With PBE+D3(BJ), we obtain for face-centered cubic Rb a DOS within ~0.2 eV of EF of 0.897 states/eV per atom and a mean Fermi speed of 7.179 10⁵ m/s.
Calculations on TlZnScC2 (P-4m2) (at 20 GPa) with PBE yield a dilatation ΔV/V of -18.56 %.
With PBEsol, we obtain for a 2D form of W2Se3Te (+3% uniaxial strain in its plane, at right angles to a shortest lattice vector) (remark: doubtful) an E_vac − E_VBM of 5.26 eV.
Calculations on SnMn3As4O16 (Pm) with r2SCAN yield a largest atomic spin magnetic moment of 4.460 μ_B.
With PBE, we obtain for B2 RuNb (Pm-3m) a DOS within ~0.2 eV of EF of 1.629 states/eV per atom and a mean Fermi speed of 3.149 10⁵ m/s.
Calculations on GeSi2N4 (Pm) (at 20 GPa) with rev-vdW-DF2 yield a theoretical minimum vertical band gap of 4.229 eV.
With r2SCAN, we obtain for TaNb2TiO8 (Pm) (+0.8% biaxial strain in the (010) plane) a DOS within ~0.4 eV of EF of 0.466 states/eV per atom, an E_strain of 1.506 meV per atom and an average in-plane stress (tensile positive) of 2.986 GPa.
Calculations on Zr3CN (R3c) with PET-OMat-S (machine-learned potential) yield a minimum optical phonon frequency ω_min at the Γ point (imaginary modes negative) of 146.3 cm^-1.
Calculations on K2Au3 (Immm) (+2.4% biaxial strain in the (001) plane) with PET-MAD-S 1.6 (machine-learned potential) yield a cell volume per atom of 28.1 A^3/atom. Experiment gives unstrained K2Au3 (Immm) a volume of 27.04 Å³/atom (diffraction).
With GFN1-xTB (tight binding), we obtain for Mo4Se7Te (Pm) (+3% biaxial strain in the (001) plane) (remark: doubtful: it relaxed to a cell whose proportions differ from the given one's by over 8%) a CBM effective mass of 1.09 mₑ.
With PBEsol, we obtain for NbAlCr2Se6 (R3) a lattice constant a of 6.356 angstrom, a lattice parameter c of 16.80 angstrom, a theoretical density of 5.912 g/cm^3 and an average nearest-neighbor distance of 2.494 angstrom.
Calculations on Zn3Ni3Ge2 (Pmm2) with r2SCAN yield a longest Ni bond length in the first coordination shell of 2.747 angstrom.
Calculations on CoFe6 (C2/m) (+0.8% biaxial strain in the (001) plane) with EAM (force field) yield a cell volume per atom of 11.8 A^3/atom.
Calculations on Rb4Si2GeCS2 (Cm) (+1.6% uniaxial strain along [100]) with HSE06@PBE yield a theoretical band gap Eg of 1.61 eV.
Calculations on CuAu-ordered Ga2SbAs with PBE yield a lattice constant a of 4.235 angstrom, a lattice parameter c of 5.983 angstrom, a theoretical density of 5.201 g/cm^3, an average nearest-neighbor distance of 2.565 angstrom, a shortest center-to-vertex distance in the As coordination polyhedron of 2.535 angstrom and a longest As bond length in the first coordination shell of 2.535 angstrom.
With r2SCAN, we obtain for B4Al2N5P (P3m1) a theoretical density of 3.191 g/cm^3, an average nearest-neighbor distance of 1.662 angstrom, a lattice constant a of 2.668 angstrom, a lattice parameter c of 16.73 angstrom and an average first-shell bond length around the B site of 1.611 angstrom.